CaFe2Si2 (I4/mmm): theory against experiment

Lattice constant a
- lab: 3.939 Å (powder X-ray diffraction)
- calculated, PBEsol: 3.886 Å
- calculated, r2SCAN: 3.852 Å

Lattice constant c
- lab: 10.185 Å (powder X-ray diffraction)
- calculated, r2SCAN: 10.51 Å
- calculated, PBEsol: 9.847 Å